At the DFT-PBEsol level, fcc ruthenium shows a DOS within ~0.2 eV of E_F of 1.102 states/eV per atom and a mean Fermi velocity ⟨v_F⟩ of 6.667 10⁵ m/s.

At the DFT-r2SCAN level, Pb2Si3C4Ge (R3m) (on the lattice of Sn2Si3C4Ge) shows a DOS within ~0.2 eV of E_F of 0.185 states/eV per atom.

According to DFT-PBE, CoTi2Al (R3m) (on the lattice of CoCu2Al) has a net spin moment of 0.03 Bohr magnetons per atom.

At the MACE-MPA-0 (machine-learned potential) level, AuAlSe2 (#156) shows a lowest q = 0 optical phonon frequency ν_opt (minus sign if imaginary) of 21.35 cm⁻¹.

According to PBE0@PBE, Si2GeO6 (C222) (-2.4% biaxial strain in the (001) plane, other dimensions held) has a theoretical minimum direct energy gap of 7.530 eV.

According to EAM (force field), Cu5Al3 (#187) (remark: without LO-TO splitting) has a highest Γ-point phonon frequency of 313 cm⁻¹.

According to DFT-HSE06, Mg2AsF (#160) has a theoretical minimum direct energy gap of 1.770 eV.

At the PET-OMat-S (machine-learned potential) level, NiCoAl (#216) (-1.5% biaxial strain in the (001) plane) shows a volume of 13.5 Å3/atom.

At the PBE+U level, V2Ru2O7 (#227) shows a largest local spin magnetic moment μ_spin of 2.020 Bohr magnetons.

According to DFT-r2SCAN, orthorhombic copper germanium selenide (#44) (-1% biaxial strain in the (001) plane) has a distance from Ge to its farthest first-shell neighbor of 2.499 angstrom and an out-of-plane strain ε_⊥ for the (001) orientation of 1.238 %.

According to DFT (LDA), ZrSi2O6 (#21) has an electron effective mass of 0.60 m_e.

According to DFT-PBE, ordered In0.5Al0.5N (#26) has a distance from Al to its farthest first-shell neighbor of 1.944 angstrom.

Measurements on Ni3Fe (Pm-3m) find a volume of 11.14 Å³/atom (diffraction). At the SCAN level, awaruite (Ni3Fe) shows a volume of 10.7 Å3/atom.

At the r2SCAN+rVV10 level, ZrSnSe4 (#10) (on the lattice of TiSnSe4) shows a DOS within ~0.2 eV of E_F of 0.189 states/eV per atom.

According to HSE06@PBE, BaAl2ZrO6 (#11) has a theoretical VBM–CBM gap of 4.07 eV.

At the DFT-PBEsol level, MnFeCr4S8 (#216) (-2% uniaxial strain along [110]) (remark: not the ground state) shows a largest local spin magnetic moment μ_spin of 3.912 Bohr magnetons, an E_strain of 1.887 meV per atom and a uniaxial stress (+ tensile, − compressive) of -1.630 GPa.